We ran PBE0 on cuprite (Cu2O) (+3% isotropic strain within the (110) plane) and found that its calculated minimum direct band gap is 2.649 eV. As measured, unstrained Cu2O (cuprite, Pn-3m) has a band gap of 2.17 eV (single crystal, 1.2 K, optical absorption). We ran r2SCAN+D4 on ordered Mg0.75Zn0.25S (space group #166) and found that its calculated minimum direct band gap is 2.708 eV. When Cs2Na3AgF6 (space group #5) is calculated with HSE06 hybrid DFT, the calculated minimum direct band gap is 4.734 eV. When CuGa2AsSe2 (space group #119) (at the lattice parameters of CuGa2AsTe2) is calculated with HISS, the calculated minimum direct band gap is 0.681 eV.